Calculated properties

Within GGA-PBE, CsSrI3 (cesium strontium iodide) [P1] is found to have a volume per atom of 54.9 A^3/atom.

KH2P [P2_1/m] was studied in MACE-MPA-0+D3(BJ) (machine-learned potential), where its volume per atom equals 18.0 A^3/atom.

wurtzite InP [P6_3mc] was studied in Vashishta (force field), where its volume per atom equals 25.8 A^3/atom. In the lab, InP (F-43m) shows a volume of 25.27 Å³/atom (diffraction).

Within PET-OMat-S (machine-learned potential), CsRbSnI6 (cesium rubidium tin iodide) [F-43m] is found to have a volume per atom of 47.7 A^3/atom.

Zn3SeTe2 [P3m1] was studied in PET-OMAD-S (machine-learned potential), where its volume per atom equals 26.1 A^3/atom.

Within PW91, InGaAl2O6 (indium gallium aluminum oxide) [Cm] is found to have a volume per atom of 11.2 A^3/atom.

Within GGA-PBE, In2NP [P3m1] is found to have a volume per atom of 21.0 A^3/atom.

Within LDA, alpha-CuV2O6 [P-1] is found to have a volume per atom of 10.2 A^3/atom.

ZrTiO4 (zirconium titanium oxide) [P2/c] was studied in SevenNet-l3i5 (machine-learned potential), where its volume per atom equals 13.3 A^3/atom.

Within CHGNet 0.3.0 (machine-learned potential), intermetallic Sc2Al [P6_3/mmc] is found to have a volume per atom of 21.2 A^3/atom.

InGaAl4B2P8 [Pm] was studied in GGA-PBE, where its volume per atom equals 18.9 A^3/atom.

Within GGA-PBE, LaY3Zr4O14 (lanthanum yttrium zirconium oxide) [R-3m] is found to have a volume per atom of 13.6 A^3/atom.

B3P2N [Cmcm] was studied in rev-vdW-DF2, where its volume per atom equals 13.2 A^3/atom.

Within PET-OMat-S (machine-learned potential), Y3Sc3FeSb2 (yttrium scandium iron antimonide) [Amm2] is found to have a volume per atom of 24.5 A^3/atom.

Within PET-OMAD-S (machine-learned potential), Li2CrO4 (lithium chromium oxide) [Cmcm] is found to have a volume per atom of 10.6 A^3/atom. Measurements on Li2CrO4 (R-3) find a volume of 12.68 Å³/atom (diffraction).

TiVGe2Si2 [F222] was studied in GGA-PBEsol, where its volume per atom equals 13.9 A^3/atom.

Within PET-OMat-S (machine-learned potential), L11 CoPt [R-3m] is found to have a volume per atom of 13.6 A^3/atom. As measured, CoPt (P4/mmm) has a volume of 13.34 Å³/atom (diffraction).

Within MACE-MPA-0 (machine-learned potential), Ge2ScSbTe5 [Cm] is found to have a volume per atom of 31.4 A^3/atom.

Within PET-OMat-S (machine-learned potential), Al3P2Sb [I-4m2] is found to have a volume per atom of 23.7 A^3/atom.

InVO4-III was studied in GGA-PBEsol, where its volume per atom equals 13.6 A^3/atom. Experiment gives it a volume of 13.53 Å³/atom (diffraction).

Within GGA-PBEsol, HfS2 (hafnium sulfide) [Pca2_1] is found to have a volume per atom of 19.1 A^3/atom.

La2BiAlO6 (lanthanum bismuth aluminum oxide) [R-3] was studied in SevenNet-0 (machine-learned potential), where its volume per atom equals 14.3 A^3/atom.

SnGeSi2O8 [P1] was studied in GGA-PBEsol, where its volume per atom equals 15.3 A^3/atom.

Within rigid-ion Morse (force field), ZnGeO3 [C2/c] is found to have a volume per atom of 13.3 A^3/atom.

Within SevenNet-l3i5 (machine-learned potential), intermetallic Au4CoCuSn2 [I4mm] is found to have a volume per atom of 18.0 A^3/atom.

Na4TlCl4Br [C2/m] was studied in GGA-PBEsol, where its volume per atom equals 24.6 A^3/atom.

La2ScAlO6 (lanthanum scandium aluminum oxide) [R-3] was studied in vdW-DF-C09, where its volume per atom equals 12.0 A^3/atom.

HfZr2SnO8 (hafnium zirconium tin oxide) [P-42m] was studied in GGA-PBE, where its volume per atom equals 11.4 A^3/atom.

Li4BrCl3 [Pm-3m] was studied in r²SCAN, where its volume per atom equals 17.8 A^3/atom.

Within PBE+D3(BJ), HfPtS2Se2 [Pm] is found to have a volume per atom of 20.9 A^3/atom.

Ga2HfZrP4F2 [Imm2] was studied in r2SCAN+D3(BJ), where its volume per atom equals 18.8 A^3/atom.

HfZrSiGeO8 [I-4m2] was studied in GGA-PBE, where its volume per atom equals 11.6 A^3/atom.